DFT results

| Compound | Space group | System | Method | Remark | Result | measured |
|---|---|---|---|---|---|---|
| Na3Cr2CoO6 | C2/m | - | PBE+U | - | volume 10.4 Å³/atom | - |
| Hf2BiKO6 | Amm2 | pressure: 8 GPa | DFT (PBEsol) | - | volume 13.3 Å³/atom | - |
| Si4GeSn3 | Cm | -4.5% biaxial strain in the (001) plane | r2SCAN meta-GGA | - | lattice constant a 13.31 Å; lattice constant b 3.952 Å; lattice constant c 7.428 Å; density 4.645 g/cm³; mean distance to the nearest neighbour 2.443 Å; shortest distance from Sn to its first shell of neighbours 2.518 Å | - |
| Mn8LiO13 | R-3 | - | PBE+U | - | energy of formation -1.91 eV/atom | - |
| InMnO3 | P63cm | - | PBE+U | - | largest spin moment on one atom 3.850 μB | ordered moment = 3.25 μB (hexagonal manganite, for Mn, 1.5 K, neutron powder diffraction) |
| 6H-ZnSe | - | +3% uniaxial strain parallel to [1-100] | DFT (PBEsol) | - | lattice constant a 4.058 Å; lattice constant c 19.41 Å; density 5.306 g/cm³; mean distance to the nearest neighbour 2.441 Å; shortest distance from Se to its first shell of neighbours 2.439 Å; longest distance from Se to its first shell of neighbours 2.464 Å | unstrained ZnSe (phase not stated): density = 5.28 g/cm³ (4 K) |
| MoWSe2Te2 | P-6m2 | - | HSEsol | - | calculated band gap 0.87 eV | - |
| TiO2 | P3121 | - | PET-OMAD-S+D3(BJ) (machine-learned potential) | - | volume 16.8 Å³/atom | TiO2 (P42/mnm): volume = 10.40 Å³/atom (diffraction) |
| MoW | Pmmm | (100) biaxial strain, ε_∥ = -4.5%, ε_⊥ = 0 | DFT (PBEsol) | - | density of states within about 0.2 eV of the Fermi level 0.553 states/eV per atom; energy relative to the unstrained cell 160.3 meV/atom; mean in-plane stress, positive in tension -40.18 GPa | - |
| SnLi8O6 | P63cm | - | rigid-ion Morse (force field) | - | lowest optical phonon at the zone centre (negative if imaginary) 57.91 cm⁻¹ | - |
| ZrTiN2 | C2/m | R-3m order | DFT (PBEsol) | - | density of states within about 0.4 eV of the Fermi level 0.379 states/eV per atom; energy relative to the C2/m order -2.792 meV/atom | - |
| YSc6GaN8 | Pmm2 | - | HSE06 hybrid DFT | - | calculated smallest direct gap 1.261 eV | - |
| FeSi-type RuSi | - | - | DFT (PBE) | - | volume 13.3 Å³/atom | - |
| BAlAsSb | Pmm2 | - | PET-MAD-S 1.6 (machine-learned potential) | - | energy of formation 0.08 eV/atom | - |
| Cu3Mg2O5 | Imm2 | - | DFT-LDA | - | energy of formation -1.40 eV/atom | - |
| Cu | - | +0.8% uniaxial strain parallel to [111] | revTPSS | - | density of states within about 0.2 eV of the Fermi level 0.295 states/eV per atom; mean Fermi velocity 11.02 10⁵ m/s; energy relative to the unstrained cell 0.363 meV/atom; uniaxial stress, positive in tension 1.723 GPa | - |
| W2MoTa | P2/m | - | AM05 | doubtful: it includes the strain energy of another functional's geometry | energy of formation -0.09 eV/atom | - |
| Ni4CoSi10 | I4/m | pressure: 5 GPa | r2SCAN meta-GGA | - | lattice constant a 8.383 Å; lattice constant c 5.304 Å; density 5.120 g/cm³; mean distance to the nearest neighbour 2.285 Å; shortest distance from Si to its first shell of neighbours 2.283 Å; longest distance from Si to its first shell of neighbours 2.304 Å | - |
| SnMg2SiN4 | I-4 | +0.75% biaxial strain parallel to (100) | DFT (PBE) | - | calculated smallest direct gap 2.244 eV | - |
| Co2RhTa | P4/mmm | (100) biaxial strain, ε_∥ = +1.5%, ε_⊥ = 0 | r2SCAN+rVV10 | - | density of states within about 0.2 eV of the Fermi level 0.683 states/eV per atom; mean Fermi velocity 3.357 10⁵ m/s | - |
| CdZn3O4 | P3m1 | -0.75% biaxial strain in the (0001) plane | MACE-MPA-0 (machine-learned potential) | - | energy relative to the unstrained cell 0.786 meV/atom; mean in-plane stress, positive in tension -1.266 GPa | - |
| Ge8SSe7 | Pm | shear strain of +3.6% between the [010] and [100] directions | rev-vdW-DF2 | doubtful | mean electron mass 0.24 m_e | - |
| PdCo3B2 | Fmm2 | NM calculation | DFT (PBEsol) | - | volume 9.1 Å³/atom | - |
| Pb3ZrTi2O9 | Cmmm | at 1.5 GPa | MACE-MPA-0 (machine-learned potential) | - | volume 13.3 Å³/atom | - |
| NbOBrI | - | atomically thin sheet, in-plane ε_xx = ε_yy = -1.5% | SCAN | - | electron affinity 4.51 eV | - |
| TaCd3 | Pm-3m | -0.5% biaxial strain in the (001) plane | SCAN | - | density of states within about 0.2 eV of the Fermi level 0.340 states/eV per atom; mean Fermi velocity 5.734 10⁵ m/s | - |
| WAs | P63mc | - | PET-MAD-S 1.6 (machine-learned potential) | doubtful: the cell is unstable against strain in DFT | elastic constant C11 150.1 GPa; elastic constant C12 159.6 GPa; elastic constant C13 42.00 GPa; elastic constant C33 631.5 GPa; elastic constant C44 33.00 GPa | - |
| SnW3Se3Te5 | Pm | - | r2SCAN+rVV10 | - | density of states within about 0.4 eV of the Fermi level 0.371 states/eV per atom | - |
| PbCa2BaS | P4/mmm | - | WC | - | energy of formation -1.15 eV/atom | - |
| rock-salt YS | Fm-3m | at 0.5 GPa | DFT (PBEsol) | - | lattice constant a 5.449 Å; density 4.966 g/cm³; mean distance to the nearest neighbour 2.725 Å; shortest distance from S to its first shell of neighbours 2.725 Å; longest distance from S to its first shell of neighbours 2.725 Å; change in volume -0.466 % | YS (NaCl type, Fm-3m) at ambient pressure: a = 5.493 Å (298 K); YS (cubic, Fm-3m) at ambient pressure: density = 4.92 g/cm³ |
| TiNiSi4 | R-3m | +1% uniaxial strain along [11-20] | DFT-LDA | - | calculated band gap 0.00 eV | - |
| Al2GaAuSb4 | Cm | - | rSCAN | - | density of states within about 0.2 eV of the Fermi level 0.375 states/eV per atom | - |